Simulation summary

KYF4 (space group R-3m), (11-20) surface, 10.1 Å film by LDA → electron affinity (EA) 1.40 eV
ordered Mg₀.₇₅Zn₀.₂₅F₂ (space group Pmmm), V_Mg⁰ (site 3 of 3), 36-atom simulation cell, with respect to the elemental phases by RPBE+D3 (remark: doubtful: it includes the strain energy of another functional's geometry) → E_form 12.05 eV
body-centered cubic Mo, (110) facet, 4.4-Å-thick slab by PBEsol → theoretical energy band gap 0.00 eV [experimental value: bulk Mo (Im-3m): band gap = 0 eV (a metal, no gap)]
S6 Sn2 Zr1 (space group C2/m), 2D sheet, 2L by LDA → theoretical direct gap E_g,dir 1.026 eV
Li1 Zr1 (space group P4/nmm) by r2SCAN → density of states within about 0.4 eV of the Fermi energy 0.653 states/eV per atom
ordered Sn₀.₅Si₀.₅O₂ (space group Cmmm), Si_Sn⁰, 24-atom supercell by HSE06@PBE → theoretical largest energy gap near the Fermi level 3.576 eV, theoretical energy of the lowest unoccupied state relative to the highest occupied state 3.576 eV
Cl2 Sr1 (space group Pnnm), (010) facet, 13.3-Å-thick slab by PBEsol → ⟨d_NN⟩ 2.832 Å, film thickness measured between the outermost atomic centers 12.21 Å, shortest nearest-neighbor distance 2.788 Å
Zr2CN (space group R-3m), neutral N vacancy, 28-atom cell, from the pure elements by PBEsol → E_form 3.18 eV
Cd1 Cl1 Mg1 P1 (space group I2₁2₁2₁), Se_P, 1 in every 8 substituted by PBE+D3 (remark: doubtful) → theoretical largest energy gap near the Fermi level 1.298 eV
Y3Pt4 (space group R-3), In substituting for Pt (site 1 of 3), 1 in 16 by PET-MAD-S 1.6 (machine-learned potential) → ΔE_sub 2.10 eV
HT-clinoenstatite MgSiO₃, (001) facet, 9.8-Å-thick slab by LDA → theoretical energy band gap 3.11 eV [experimental value: bulk MgSiO3 (enstatite, Pbca): band gap = 8.8 eV (300 K, normal-incidence specular reflectance)]
Al6 Cu1 Ni2 Pt1 (space group P3m1), (112̄0) facet, 4.1-Å-thick slab by PBEsol → work function φ 4.67 eV
Re3 W4 (space group I4mm), Ta_W (site 2 of 4), doped with 25% tantalum by vdW-DF-cx → density of states within about 0.4 eV of the Fermi energy 0.750 states/eV per atom
HfMoN2 (space group P-6m2), (11-20) surface, 4.5 Å film by PET-OMAD-S (machine-learned potential) → specific surface energy 1.77 J/m2
Ge2 Hf1 O8 Zr1 (space group I4̄) by r2SCAN (remark: doubtful: it includes the strain energy of another functional's geometry) → ΔH_f -2.87 eV/atom
Y5Ru2 (space group C2/c), (001) surface, 3.6 Å film by PBE → theoretical energy band gap 0.00 eV